Calculated properties

PbRuO3 [Imma] / LDA / magnetization M 0.2 Bohr magnetons per atom
monoclinic silicon dioxide [C2/m, no. 12] / PBE / average volume per atom 9 Å^3/atom [observed: SiO2 (P3221): volume 12.57 Å³/atom (diffraction)]
tetragonal LuV4Fe4Al4 [I4/mmm, no. 139] / PBE / enthalpy of formation -0.3 eV atom⁻¹
rock-salt titanium mononitride / BLYP (remark: without LO-TO splitting) / maximum zone-center phonon frequency (no LO-TO splitting) 473 1/cm
monoclinic In3Ga5TeSe7 [Cm, no. 8] / PBE+D3(BJ) / average volume per atom 27 Å^3/atom
Mo3Nb3CN5 [P4mm] / PBEsol / average volume per atom 10 Å^3/atom
monoclinic Sr2HfSnO6 [C2/m, no. 12] / HSE06 / calculated E_gap 5.9 eV
copper indium selenophosphate, 2D sheet / HSE06 / IP 5.7 eV